DFT results

Measurements on Li2CuO2 (Immm) find a = 2.86, b = 3.655, c = 9.377 Å (diffraction, on the paper's own axes) and a density of 3.68 g/cm³ (single crystal, X-ray diffraction). LDA gives Li2CuO2 [Immm] a unit-cell edge length a of 2.835 Å, a lattice parameter b of 3.624 Å, a cell length c of 9.039 Å, a calculated density of 3.913 g/cc and a nearest-neighbor distance averaged over all atoms of 1.906 Å.
r2SCAN+D3(BJ) predicts that Mo4S7Se [Cm] (+1.6% biaxial strain in the (100) plane) has a unit-cell edge length a of 25.33 Å, a lattice parameter b of 3.236 Å, a cell length c of 5.603 Å, a calculated density of 5.096 g/cc, a nearest-neighbor distance averaged over all atoms of 2.421 Å and a shortest Se nearest-neighbour distance of 2.527 Å.
PBE predicts that KBiTe$_{2}$ [R-3m] has a unit-cell edge length a of 4.597 Å, a cell length c of 24.95 Å, a calculated density of 5.492 g/cc, a nearest-neighbor distance averaged over all atoms of 3.283 Å, a shortest Bi nearest-neighbour distance of 3.186 Å and a longest center-to-vertex distance in the Bi coordination polyhedron of 3.186 Å.
PBE+U gives Cu$_{2}$Ni$_{2}$O$_{3}$ [Fddd] a unit-cell edge length a of 8.307 Å, a lattice parameter b of 8.495 Å and a cell length c of 10.06 Å.
PBEsol predicts that an atomically thin sheet of C (carbon) has a unit-cell edge length a of 2.459 Å, a nearest-neighbor distance averaged over all atoms of 1.419 Å and a vertical distance between the top and bottom atoms of 0.000 Å.
As measured, CuInW2O8 (C2/c) has a = 9.658, b = 11.65, c = 4.986 Å (X-ray diffraction, on the paper's own axes). PBEsol predicts that CuInW2O8 [C2/c] has a unit-cell edge length a of 9.534 Å, a lattice parameter b of 11.62 Å, a cell length c of 4.970 Å, a calculated density of 8.136 g/cc, a nearest-neighbor distance averaged over all atoms of 1.897 Å and a lattice angle β of the conventional cell of 91.60 deg.
In experiments on unstrained Si3N4 (α, P31c), a = 7.758, c = 5.623 Å (single crystal) and the density is 3.2 g/cm³ (300 K). PBEsol predicts that alpha-silicon nitride (-1.5% uniaxial strain along [11-20]) has a unit-cell edge length a of 7.771 Å, a cell length c of 5.653 Å, a calculated density of 3.183 g/cc, a nearest-neighbor distance averaged over all atoms of 1.728 Å, a shortest N nearest-neighbour distance of 1.722 Å and a longest center-to-vertex distance in the N coordination polyhedron of 1.752 Å.
As measured, unstrained NbN (NaCl type, Fm-3m) has a density of 8.4 g/cm³. As measured, unstrained NbN (P-6m2) has a = 2.94, c = 2.79 Å (diffraction). PBEsol predicts that WC-type niobium mononitride (+1% biaxial strain in the (0001) plane) has a unit-cell edge length a of 2.963 Å, a cell length c of 2.845 Å, a calculated density of 8.206 g/cc, a nearest-neighbor distance averaged over all atoms of 2.225 Å, a shortest N nearest-neighbour distance of 2.225 Å and a longest center-to-vertex distance in the N coordination polyhedron of 2.225 Å.
Measurements on unstrained SiC (6H, P63mc) find a = 3.08, c = 15.1 Å (300 K). Measurements on unstrained SiC (α (6H), P63mc) find a density of 3.2 g/cm³. PBEsol predicts that 6H-silicon carbide (+4.5% biaxial strain in the (0001) plane) has a unit-cell edge length a of 3.219 Å, a cell length c of 14.99 Å, a calculated density of 2.970 g/cc, a nearest-neighbor distance averaged over all atoms of 1.898 Å, a shortest Si nearest-neighbour distance of 1.895 Å and a longest center-to-vertex distance in the Si coordination polyhedron of 1.955 Å.
Experimentally, SrAg5 (P6/mmm) has a = 5.67, c = 4.62 Å (hexagonal, x-ray diffraction) and a density of 8.16 g/cm³ (hexagonal). PBEsol gives SrAg$_{5}$ [P6/mmm] a unit-cell edge length a of 5.618 Å, a cell length c of 4.574 Å, a calculated density of 8.327 g/cc and a nearest-neighbor distance averaged over all atoms of 2.877 Å.
PBE gives an atomically thin sheet of SnGeRhVTe$_{6}$ a unit-cell edge length a of 6.959 Å, a nearest-neighbor distance averaged over all atoms of 2.670 Å and a vertical distance between the top and bottom atoms of 3.403 Å.
PBE+U gives Sr$_{3}$IrCrO$_{6}$ [R-3c] a unit-cell edge length a of 9.622 Å and a cell length c of 11.37 Å.
PBE gives MnGeO$_{4}$ [Cmmm] (remark: not the ground state) a unit-cell edge length a of 6.300 Å, a lattice parameter b of 6.347 Å, a cell length c of 2.896 Å, a calculated density of 5.493 g/cc and a nearest-neighbor distance averaged over all atoms of 1.896 Å.
PBE gives PdNi9Al2 [P4/mmm] (-3% biaxial strain in the (001) plane) a unit-cell edge length a of 3.492 Å, a cell length c of 11.11 Å, a calculated density of 8.440 g/cc, a nearest-neighbor distance averaged over all atoms of 2.469 Å, a shortest Al nearest-neighbour distance of 2.469 Å and a longest center-to-vertex distance in the Al coordination polyhedron of 2.524 Å.
PBEsol predicts that Co$_{2}$AgCu$_{2}$ [R-3m] has a unit-cell edge length a of 2.584 Å, a cell length c of 31.49 Å, a calculated density of 9.649 g/cc, a nearest-neighbor distance averaged over all atoms of 2.476 Å, a shortest Ag nearest-neighbour distance of 2.584 Å and a longest center-to-vertex distance in the Ag coordination polyhedron of 2.736 Å.
As measured, unstrained MoSe2 (2H, P63/mmc) has a density of 6.98 g/cm³. As measured, unstrained MoSe2 (3R, R3m) has a = 3.296 Å. PBE+D3(BJ) predicts that 3R-molybdenum diselenide (-1% biaxial strain in the (0001) plane) has a unit-cell edge length a of 3.251 Å, a cell length c of 19.10 Å, a calculated density of 7.235 g/cc, a nearest-neighbor distance averaged over all atoms of 2.522 Å, a shortest Se nearest-neighbour distance of 2.521 Å and a longest center-to-vertex distance in the Se coordination polyhedron of 2.523 Å.